Calculated properties

Calculations on Al3AsSb2 (P-4m2) with DFT-PBE (remark: without LO-TO splitting) yield a maximum zone-center phonon frequency (no LO-TO splitting) of 342 cm-1. With DFT-PBEsol, we obtain for tetragonal tungsten silicide (remark: without LO-TO splitting) a maximum zone-center phonon frequency (no LO-TO splitting) of 451 cm-1. When WSi2 (I4/mmm) is measured, the highest zone-centre phonon is 450 cm⁻¹ (film, Raman scattering). With DFT-PBE, we obtain for half-Heusler TiNiSn (F-43m) (remark: without LO-TO splitting) a maximum zone-center phonon frequency (no LO-TO splitting) of 242 cm-1. In the lab, TiNiSn (F-43m) shows a highest zone-centre phonon of 255 cm⁻¹ (Raman spectroscopy). Calculations on an ultrathin sheet of MoSSe (strained +3% along both in-plane axes) with GFN1-xTB (tight binding) (remark: without LO-TO splitting) yield a maximum zone-center phonon frequency (no LO-TO splitting) of 362 cm-1. With DFT-PBE, we obtain for H₂NaO₂Rb (Pm) (+2% (001) biaxial strain) (remark: without LO-TO splitting) a maximum zone-center phonon frequency (no LO-TO splitting) of 3732 cm-1. Calculations on As₈Ga₇In (Pm) with MACE-MPA-0 (machine-learned potential) (remark: without LO-TO splitting) yield a maximum zone-center phonon frequency (no LO-TO splitting) of 247 cm-1. Calculations on rutile-type iridium(IV) oxide with DFT-PBEsol (remark: without LO-TO splitting) yield a maximum zone-center phonon frequency (no LO-TO splitting) of 750 cm-1. Experiment gives it a highest zone-centre phonon of 752 cm⁻¹ (rutile, A1g, highest of Raman-active modes only, Raman scattering). Calculations on F₂Na₄S₂Sr (P4/mmm) with PBE+D3(BJ) (remark: without LO-TO splitting) yield a maximum zone-center phonon frequency (no LO-TO splitting) of 320 cm-1. Calculations on MoW (Cmmm) (under uniaxial strain of +1% in the [001] direction) with MACE-MPA-0 (machine-learned potential) (remark: without LO-TO splitting) yield a maximum zone-center phonon frequency (no LO-TO splitting) of 224 cm-1. Calculations on ZnSiN₂ (zinc silicon nitride) (P3m1) (+1% (112̄0) biaxial strain) with DFT-PBE (remark: without LO-TO splitting) yield a maximum zone-center phonon frequency (no LO-TO splitting) of 972 cm-1. Calculations on GeO₄Ti (Cmmm) (-1.6% (001) biaxial strain) with DFT-PBE (remark: without LO-TO splitting) yield a maximum zone-center phonon frequency (no LO-TO splitting) of 801 cm-1. Calculations on an ultrathin sheet of MoS₂ (moly disulfide) (strained +4% along both in-plane axes) with non-SCC DFTB+LJ (tight binding) (remark: without LO-TO splitting) yield a maximum zone-center phonon frequency (no LO-TO splitting) of 686 cm-1. Calculations on BaHf₂O₆Pb (Cm) with DFT-PBEsol (remark: doubtful: it relaxed to a cell whose proportions differ from the given one's by over 8%; without LO-TO splitting) yield a maximum zone-center phonon frequency (no LO-TO splitting) of 748 cm-1. Calculations on O₉PbSr₃Ti₂ (P4/mmm) with MACE-MPA-0 (machine-learned potential) (remark: without LO-TO splitting) yield a maximum zone-center phonon frequency (no LO-TO splitting) of 781 cm-1. Calculations on MoO₆W (P2₁) with SevenNet-0 (machine-learned potential) (remark: without LO-TO splitting) yield a maximum zone-center phonon frequency (no LO-TO splitting) of 963 cm-1. With DFT-PBEsol, we obtain for CdLuSn (F4̄3m) (remark: without LO-TO splitting) a maximum zone-center phonon frequency (no LO-TO splitting) of 148 cm-1.